According to r2SCAN+rVV10, SrAuGa(100) surface (space group P2₁3, cubic) has a work function φ of 3.15 eV. According to DFT (r2SCAN), FeCoSi (space group Pnma) has an elongation of the Wulff shape of 1.021, a flatness of the equilibrium crystal shape of 1.08, a Wulff area ratio A_{hkl}/A_total for the dominant form of 19 %, a weighted surface energy of the Wulff shape of 1.86 J m-2, a 5 nm particle formation energy of -0.099 eV atom⁻¹ and a Wadell sphericity of the Wulff polyhedron of 0.96. According to RPBE, NiMo₆Te₈(001) surface (space group P1, triclinic) has an E_ads(H) from RPBE of 0.30 eV. According to DD-r2SCANH with spin-orbit coupling, AgCuCdSiS4 (space group Pc) has a calculated bandgap of 2.49 eV. According to r2SCAN+rVV10, yavapaiite-type SrGe(PO₄)₂ (space group C2/m, monoclinic) has a bulk modulus B of 91 GPa. At the r2SCAN+rVV10 level, BaAg₆Sn₂(102) surface (space group P4/mmm, tetragonal) shows a work function φ of 3.91 eV. According to DFT (r2SCAN), cattierite (CoS₂) has a ρ of 4.84 g/cm3, an E_compound − E_competing phases of -30 meV/atom, an energy of cohesion of 3.98 eV atom⁻¹ and a density of states at the Fermi energy of 0.32 per eV per atom. Measurements on it find a density of 4.8213 g/cm³ (cattierite, X-ray density). At the DFT (r2SCAN) level, Bi₂WO₆ (space group Pca2₁, orthorhombic) shows an enthalpy of formation of -1.84 eV atom⁻¹. Experimentally, Bi2WO6 (Pca21) has a formation enthalpy of -1441 kJ/mol (oxide-melt solution calorimetry). At the DFT (r2SCAN) level, Ho₃Ru₂Ge₃ (space group Cmcm, orthorhombic) shows a shear modulus μ of 62 GPa and a Young's modulus of 158 GPa. At the DFT (r2SCAN) level, η-carbide Nb₃Cr₃C(311) surface (nonmagnetic calculation) shows a surface formation energy of 3.21 J m-2. At the the study of a defect (r2SCAN, against HSE06's band edges) level, an interstitial oxygen atom in PdSe (space group P4₂/mbc, tetragonal) shows a defect formation energy at mid-gap under the most favorable growth conditions of 1.16 eV and an interstitial E_f at EF = Eg/2 (elemental chemical potential) of 0.06 eV. According to DFT (r2SCAN), WRuP (space group Pnma, orthorhombic) has a ρ of 13.02 g/cm3, an E_compound − E_competing phases of 58 meV/atom, an energy of cohesion of 6.25 eV atom⁻¹ and a density of states at the Fermi energy of 0.70 per eV per atom.